RbAg3Te2 (space group C2/m)
functional: r2SCAN+rVV10
average volume per atom: 28.1 Å³ per atom
experiment: volume = 28.47 Å³/atom (diffraction)

Ni8GaGe2 (space group C2/m)
functional: DFT (r2SCAN)
average volume per atom: 11.3 Å³ per atom

Fe8Ga (space group I4/mmm)
functional: DFT (r2SCAN)
average volume per atom: 12.0 Å³ per atom

Rb2GdInO4 (space group P-3m1)
functional: DFT (r2SCAN)
average volume per atom: 16.6 Å³ per atom

BaCaYSbO6 (space group F-43m)
functional: DFT (r2SCAN)
average volume per atom: 14.5 Å³ per atom

Ca3Rh2In2 (space group Pbcm)
functional: DFT (r2SCAN)
average volume per atom: 24.4 Å³ per atom

Gd2Rh5B4 (space group Fmmm)
functional: DFT (r2SCAN)
average volume per atom: 13.6 Å³ per atom

LaPd7Zn5 (space group Imm2)
functional: DFT (r2SCAN)
average volume per atom: 15.7 Å³ per atom

Nb3FeRu2 (space group Cmmm)
functional: DFT (r2SCAN)
average volume per atom: 15.5 Å³ per atom

Y2Co3Al (space group R-3m)
functional: DFT (r2SCAN)
average volume per atom: 16.8 Å³ per atom

RhPt14Sb (space group Cmmm)
functional: DFT (r2SCAN)
average volume per atom: 15.7 Å³ per atom

NbAtCl3 (space group Immm)
functional: r2SCAN+rVV10
average volume per atom: 29.1 Å³ per atom

CuAu5 (space group P-62m)
functional: DFT (r2SCAN)
average volume per atom: 16.7 Å³ per atom

NaMnAm3Ti3O12 (space group P1)
functional: r2SCAN+U
average volume per atom: 11.8 Å³ per atom

Y2FeIrGa4 (space group Amm2)
functional: DFT (r2SCAN)
average volume per atom: 18.0 Å³ per atom

V2Fe21B6 (space group Fm-3m)
functional: DFT (r2SCAN)
average volume per atom: 10.4 Å³ per atom